When CaTa2O6 in Pnma is calculated with B3LYP, the theoretical Eg (direct) is 5.33 eV.

When the potassium gallium tin selenide KGaSnSe4 in I222, no. 23 is calculated with rVV10, the formation enthalpy is -0.66 eV per atom.

We ran G0W0@r²SCAN on the rubidium copper vanadium sulfide RbCu2VS4 in Ama2, no. 40 (r2SCAN-optimized structure) and found that its theoretical Eg (direct) is 2.09 eV. Experimentally, RbCu2VS4 (Ama2) has a band gap of 1.45 eV (optical measurement).

We ran PBEsol on epsilon-iron monosilicide in P2_13, no. 198 and found that its volume per atom is 10.7 Å³ per atom.

We ran revPBE+D3 on aluminum nitride and found that its static dielectric constant is 8.5. As measured, it has a static permittivity of 9.1 (zero frequency).

We ran revPBE on CdCl2-type nickel chloride (remark: it relaxed far from the starting structure) and found that its formation enthalpy is -0.61 eV per atom. In the lab, NiCl2 (R-3m) shows a formation enthalpy of -305 kJ/mol (trigonal, 298 K).

When EuIG (europium iron garnet) is calculated with r²SCAN0, the orientation-averaged shear modulus G is 82.4 GPa, the Young's modulus of a randomly oriented polycrystal is 213 GPa, the aggregate Poisson's ratio is 0.293, the elastic stiffness constant C11 is 287 GPa, the elastic stiffness constant C12 is 114 GPa and the elastic stiffness constant C13 is 114 GPa. As measured, it has a shear modulus of 74.5 GPa (garnet, 298 K, Hill average of single-crystal stiffnesses), a Young's modulus of 192.6 GPa (garnet, 298 K, Hill average of single-crystal stiffnesses), a Poisson's ratio of 0.293 (garnet, 298 K, Hill average of single-crystal stiffnesses), a C11 of 251 GPa (garnet) and a C12 of 107 GPa (ultrasonic velocities).

When Ba3Ho2P4S16 in Pbcn, no. 60 is calculated with BLYP, the lattice parameter a is 19.974 angstrom, the b-axis length is 10.665 angstrom and the unit cell dimension c is 13.053 angstrom. Measurements on Ba3Ho2P4S16 (Pbcn) find a = 19.088, b = 10.248, c = 12.565 Å (293 K, diffraction, on the paper's own axes).